First-principles data

The (11-20) surface of TlBiSeTe (space group R3m) (8.7 Å film) was studied in PBEsol, where its calculated smallest direct gap equals 1.038 eV.
The (010) surface of monoclinic ZrO2 (space group P21/c) (10.4 Å film) was studied in optB86b-vdW, where its calculated smallest direct gap equals 1.701 eV. In experiments on bulk ZrO2 (monoclinic, P21/c), the smallest direct gap is 5.3 eV (electron energy loss spectroscopy).
Within revPBE, the (110) surface of zinc-blende InP (space group F-43m) (10.5 Å film) is found to have a calculated smallest direct gap of 1.145 eV. In the lab, bulk InP (cubic (-43m), F-43m) shows a band gap of 1.35 eV.
Within HSEsol, Pb2STe (space group R-3m) is found to have a calculated smallest direct gap of 0.964 eV.